DFT results

LaCo2Ge2 (I4/mmm, No. 139) was studied in DFT (r2SCAN) (remark: without LO-TO splitting), where its highest-frequency Γ mode without LO–TO splitting equals 283 cm-1.
Within MACE-MPA-0 (machine-learned potential), SrCdSSe (R3m) (remark: without LO-TO splitting) is found to have a highest-frequency Γ mode without LO–TO splitting of 206 cm-1.
Mo3InC2 (P63/mmc, No. 194) was studied in DFT-PBEsol (remark: without LO-TO splitting), where its highest-frequency Γ mode without LO–TO splitting equals 634 cm-1.
Ga4Al2N5P (Cm, No. 8) was studied in SevenNet-l3i5 (machine-learned potential) (remark: without LO-TO splitting), where its highest-frequency Γ mode without LO–TO splitting equals 667 cm-1.
Within PET-OMat-S (machine-learned potential), Lu2Ir5B4 (Fmmm) (remark: without LO-TO splitting) is found to have a highest-frequency Γ mode without LO–TO splitting of 816 cm-1.
Within PET-OMAD-S (machine-learned potential), LaVSe4 (I41/a, No. 88) (remark: without LO-TO splitting) is found to have a highest-frequency Γ mode without LO–TO splitting of 365 cm-1.
Within hybrid DFT (HSE06), CaLaAlSn (Amm2, No. 38) (remark: without LO-TO splitting) is found to have a highest-frequency Γ mode without LO–TO splitting of 251 cm-1.
ordered In0.5Sc0.5N (P-3m1, No. 164) was studied in rev-vdW-DF2 (remark: without LO-TO splitting), where its highest-frequency Γ mode without LO–TO splitting equals 550 cm-1.
Sc4AgMg2In (R-3m, No. 166) was studied in PET-OMat-S (machine-learned potential) (remark: without LO-TO splitting), where its highest-frequency Γ mode without LO–TO splitting equals 254 cm-1.
BaCo2Si (Pmmn, No. 59) was studied in MACE-MPA-0 (machine-learned potential) (remark: without LO-TO splitting), where its highest-frequency Γ mode without LO–TO splitting equals 370 cm-1.
Within MACE-MPA-0 (machine-learned potential), CuZrPO5 (C2/c) (remark: without LO-TO splitting) is found to have a highest-frequency Γ mode without LO–TO splitting of 1031 cm-1.
Within DFT-PBEsol, Al2GaPAs2 (Imm2) (remark: without LO-TO splitting) is found to have a highest-frequency Γ mode without LO–TO splitting of 424 cm-1.
Within DFT-PBEsol, Hf3S (P6322, No. 182) (remark: without LO-TO splitting) is found to have a highest-frequency Γ mode without LO–TO splitting of 434 cm-1.
CO2 (P42/mnm) was studied in r²SCAN+D3(BJ) (remark: without LO-TO splitting), where its highest-frequency Γ mode without LO–TO splitting equals 2371 cm-1. As measured, CO2 (alpha-CO2 (cubic), Pa-3) has a highest zone-centre phonon of 2344 cm⁻¹ (film, 65 K, infrared transmission spectroscopy).
Within rev-vdW-DF2, Sc2CI2 (R-3m) (started as C2/m) (remark: without LO-TO splitting) is found to have a highest-frequency Γ mode without LO–TO splitting of 492 cm-1.
Within PET-OMAD-S (machine-learned potential), Li3PtPd8 (R-3m, No. 166) (remark: without LO-TO splitting) is found to have a highest-frequency Γ mode without LO–TO splitting of 317 cm-1.
Sr2NiPdSe4 (C2/m, No. 12) was studied in PET-OMat-S (machine-learned potential) (remark: without LO-TO splitting), where its highest-frequency Γ mode without LO–TO splitting equals 274 cm-1.
Within PET-MAD-S 1.6 (machine-learned potential), Ca2MoO4 (I4/mmm) (remark: without LO-TO splitting) is found to have a highest-frequency Γ mode without LO–TO splitting of 763 cm-1.
Within PET-OMat-S (machine-learned potential), Mn2CoPt2Fe3 (Amm2, No. 38) (remark: without LO-TO splitting) is found to have a highest-frequency Γ mode without LO–TO splitting of 268 cm-1.
Within DFT (r2SCAN), LaPt2Zn2 (P4/mmm) (remark: without LO-TO splitting) is found to have a highest-frequency Γ mode without LO–TO splitting of 228 cm-1.
Ca3Mg3In2Ga (P-62m) was studied in DFT-PBEsol (remark: without LO-TO splitting), where its highest-frequency Γ mode without LO–TO splitting equals 214 cm-1.
Within WC, L12 AgCu3 (Pm-3m) (remark: without LO-TO splitting) is found to have a highest-frequency Γ mode without LO–TO splitting of 249 cm-1.
Sr2RhFeGe2 (P-4m2, No. 115) was studied in SevenNet-0 (machine-learned potential) (remark: without LO-TO splitting), where its highest-frequency Γ mode without LO–TO splitting equals 241 cm-1.
Within PET-OMat-S (machine-learned potential), AuCuAgSn (Ama2, No. 40) (remark: without LO-TO splitting) is found to have a highest-frequency Γ mode without LO–TO splitting of 164 cm-1.